DFT results

With HSE06, we obtain for CuFe$_{7}$ (space group Fm-3m, cubic) a theoretical band gap of 0.00 eV.
With TPSS, we obtain for Au$_{3}$PdNaC$_{6}$N$_{6}$ (space group P312, trigonal) (remark: doubtful: the average over energy may be far from the value at the Fermi level itself, and can even change the other way) a density of states within about 0.4 eV of the Fermi level of 0.329 states/eV per atom.
With r2SCAN, we obtain for ZrBaO$_{3}$ (space group I4/mcm, tetragonal) ([100]–[001] shear strain: +4.5%) a median energy of the optical transitions of 8.854 eV, an energy relative to the unstrained cell of 8.339 meV/atom and a shear stress of 4.024 GPa.
Calculations on Hg$_{2}$PbMg$_{2}$Te$_{5}$ (space group R3m, rhombohedral) with r²SCAN0 yield a theoretical band gap of 1.58 eV.
Calculations on SnMg$_{2}$Rh$_{2}$ (space group P-3m1, trigonal) with HSE06 (remark: doubtful: the k-mesh, or the interpolation on it, may be too coarse) yield a density of states within about 0.2 eV of the Fermi level of 0.400 states/eV per atom.
With vdW-DF-C09, we obtain for SnGeSTe (space group Pm, monoclinic) (under uniaxial strain of +1.5% in the [010] direction) a hole mass (harmonic mean over directions) of 0.244 m_e.
Calculations on Zn$_{2}$Mo$_{2}$C (space group P6$_{3}$/mmc, hexagonal) with PBEsol yield a density of states within about 0.2 eV of the Fermi level of 0.767 states/eV per atom.
Calculations on V3Al (space group P4/mmm) with r²SCAN+rVV10 yield a volume of 13.7 Å³ per atom.
With r²SCAN+D3(BJ), we obtain for C$_{6}$H$_{8}$Br$_{4}$Hg$_{2}$N$_{2}$ (space group P-1, triclinic) (lattice parameters set to C$_{6}$H$_{8}$Cl$_{4}$Hg$_{2}$N$_{2}$ values) a bulk modulus of 23 GPa.
Calculations on Mo$_{2}$W$_{3}$Ta$_{3}$ (space group Immm, orthorhombic) with PBEsol yield an elastic Debye temperature of 348.9 K.
Calculations on NiHf$_{4}$As (space group P4/mcc, tetragonal) with HSE06 yield a density of states within about 0.4 eV of the Fermi level of 0.572 states/eV per atom.
With PET-OMAD-S+D3(BJ) (machine-learned potential), we obtain for VNb$_{2}$TaO$_{10}$ (space group Cm, monoclinic) (at 8 gigapascals) a volume of 11.4 Å³ per atom.
Calculations on BiLa$_{2}$Te (space group Pmmm, orthorhombic) with r2SCAN yield a density of 7.167 g/cm³ and a mean distance to the nearest neighbour of 3.288 Å.
Calculations on LaSe$_{5}$ (space group Cmcm, orthorhombic) with r²SCAN+D3(BJ) yield a theoretical band gap of 0.00 eV.
With PBEsol, we obtain for NaCrTe2 (space group R-3m) (on the lattice of AgCrTe2) a magnetic moment of 0.75 μB per atom. As measured, unstrained NaCrTe2 (P-3m1) has a saturation moment per atom of 0.65 μB (single crystal, in a saturating field, 2 K, SQUID magnetometry).
With LAK, we obtain for Mo$_{3}$W$_{5}$ (space group P4/mmm, tetragonal) (remark: doubtful) a density of states within about 0.2 eV of the Fermi level of 0.379 states/eV per atom.
With GW (G₀W₀@r²SCAN), we obtain for TiZrPb$_{2}$O$_{6}$ (space group P4/mmm, tetragonal) a theoretical band gap of 2.82 eV.
Calculations on NbHfSrNaO$_{6}$ (space group F-43m, cubic) ((001) plane strained biaxially by +1%) with r2SCAN (remark: doubtful) yield a hole mass (harmonic mean over directions) of 1.476 m_e.
Calculations on Sr3SnS (space group Pm-3m) with r2SCAN yield a Poisson's ratio (Hill average) of 0.208, a longitudinal speed of sound in a polycrystal of 4.246 km/s, a transverse speed of sound in a polycrystal of 2.577 km/s and an elastic Debye temperature of 257.0 K.
With r²SCAN+D3(BJ), we obtain for XeBr$_{4}$ (space group I4/m, tetragonal) (at 4 gigapascals) a shear modulus (Hill average) of 10.27 GPa, a Young's modulus (Hill average) of 26.77 GPa, an elastic constant C11 of 52.08 GPa, an elastic constant C12 of 8.67 GPa and an elastic constant C13 of 7.21 GPa.
Calculations on Pt$_{2}$TiZrSi$_{2}$ (space group P-4m2, tetragonal) with HSE06 yield a volume of 17.7 Å³ per atom.
Calculations on Ir$_{2}$Nb (space group Fd-3m, cubic) with PBEsol yield a bulk modulus of 309 GPa.
Calculations on Al3NO7 (space group R3m) with PBEsol yield an elastic constant C33 of 229.4 GPa, an elastic constant C44 of 61.30 GPa, a Poisson's ratio (Hill average) of 0.289, a longitudinal speed of sound in a polycrystal of 8.394 km/s, a transverse speed of sound in a polycrystal of 4.570 km/s and an elastic Debye temperature of 696.9 K.
Calculations on Ga$_{8}$AsP$_{3}$Sb$_{4}$ (space group C2, monoclinic) with r2SCAN yield a theoretical band gap of 1.02 eV.
Calculations on Si$_{3}$GeC$_{6}$ (space group Cm, monoclinic) (under uniaxial strain of -2.4% in the [100] direction) with r2SCAN yield a median energy of the optical transitions of 7.494 eV, an energy relative to the unstrained cell of 10.58 meV/atom and a uniaxial stress, positive in tension of -14.41 GPa.
With r2SCAN, we obtain for ZnAgSc$_{2}$ (space group Pmma, orthorhombic) ((001) plane strained biaxially by +1.5%) a lattice constant a of 4.855 Å, a lattice constant b of 3.409 Å, a lattice constant c of 9.493 Å, a density of 5.563 g/cm³, a mean distance to the nearest neighbour of 2.897 Å and a strain normal to the (001) plane of -1.005 %.
Calculations on AuNi$_{3}$Se (space group Pm-3m, cubic) with HSE06 yield a density of states within about 0.2 eV of the Fermi level of 0.287 states/eV per atom.
With r2SCAN, we obtain for MgBeGe$_{2}$As$_{4}$ (space group I-42m, tetragonal) (remark: doubtful: the gap is so narrow that the bands may be crossed or inverted) a theoretical smallest direct gap of 0.165 eV.
With r2SCAN, we obtain for PdNb$_{2}$S$_{4}$ (space group C2/m, monoclinic) a formation energy of -1.04 eV per atom.
Calculations on Mg3Zr2TaZn3Sn3 (space group P-1) (P-1 order with 44% unlike pairs) with r2SCAN yield a theoretical band gap of 0.00 eV.
With PET-OMat-S (machine-learned potential), we obtain for Ni$_{4}$Co$_{3}$Fe$_{8}$Mn (space group P4mm, tetragonal) a bulk modulus of 133 GPa.
Calculations on CrPt3As2 (space group Ibam) with r2SCAN (remark: not the ground state) yield a density of 13.46 g/cm³, a mean distance to the nearest neighbour of 2.468 Å, a lattice constant a of 5.887 Å, a lattice constant b of 12.06 Å, a lattice constant c of 5.473 Å and a mean distance from the Pt site to its first shell of neighbours of 2.745 Å.